DFT results

r2SCAN+rVV10 with independent particles and HSE06's gap, where absorption reaches 1 per μm gives BaSnS2 [P21/c] (lattice parameters and atomic positions from r2SCAN+rVV10) (remark: by direct transitions alone, 0.22 eV above the indirect gap) a calculated Eg^opt of 2.60 eV. When it is measured, the band gap is 2.4 eV (monoclinic).

G0W0 and the Wannier-Mott model, for the lowest exciton, which may be dark or indirect predicts that TlBiTe2 (thallium bismuth telluride) [R-3m] (lattice parameters and atomic positions from r2SCAN+rVV10) (remark: with the binding by the Wannier–Mott model) has a calculated Eg^opt of 0.78 eV.

PBE0 predicts that scheelite hafnium germanate has a calculated minimum vertical gap between the valence and conduction bands of 7.15 eV.

PBE0 gives ZnSO4·7H2O [P212121] a stiffness matrix element C33 of 34.0 GPa, a stiffness matrix element C44 of 11.4 GPa and a stiffness matrix element C66 of 18.5 GPa.

LDA predicts that CrF3 [R-3c] has a cell length a of 4.806 angstrom and a c-axis length of 13.031 angstrom. Experiment gives it a = 4.98, c = 13.22 Å (trigonal).

mTASK gives C (carbon) [Fd-3m] (based on the r2SCAN crystal structure) a calculated band-gap energy of 4.54 eV. In the lab, C (Fd-3m) shows a band gap of 5.47 eV (diamond, undoped).

SCAN gives calcite-type cadmium carbonate a heat of formation of -1.52 eV per atom. Measurements on it find a formation enthalpy of -754 kJ/mol (trigonal).

BEEF-vdW predicts that cesium silver bismuth chloride double perovskite [Fm-3m] has a G_iso of 7.72 GPa, a polycrystalline elastic modulus E of 20.6 GPa, a ν (polycrystalline) of 0.334, a stiffness matrix element C11 of 30.2 GPa, a stiffness matrix element C12 of 16.0 GPa and a stiffness matrix element C13 of 16.0 GPa. Experiment gives it a C11 of 42.8 GPa (single crystal, 293 K, Brillouin light scattering) and a C12 of 21.2 GPa (single crystal, 293 K, Brillouin light scattering).

LDA predicts that calomel (mercurous chloride) (remark: the highest polar mode's) has an ωTO(Γ) of 231 cm⁻¹.

B3LYP gives tetragonal scheelite bismuth vanadate (remark: of the electrons alone, at long wavelengths) a refr. index of 2.42 and a birefringence Δn of 0.175. Experiment gives BiVO4 (phase not stated) a refractive index of 2.45 (single crystal, at 670 nm, mean refractive index).

r2SCAN0 gives Mn3Sn [P63/mmc] a cell length a of 6.033 angstrom and a c-axis length of 4.794 angstrom. As measured, it has a = 5.66, c = 4.52 Å (Ni3Sn (D0_19) type, single-phase alloy near 21.4 at.% Sn, X-ray diffraction).

LDA predicts that La3CuO2S3 [Pnma] has a cell length a of 13.771 angstrom, a unit-cell edge length b of 3.861 angstrom and a c-axis length of 12.267 angstrom. Experiment gives it a = 14.032, b = 3.934, c = 12.521 Å (diffraction, on the paper's own axes).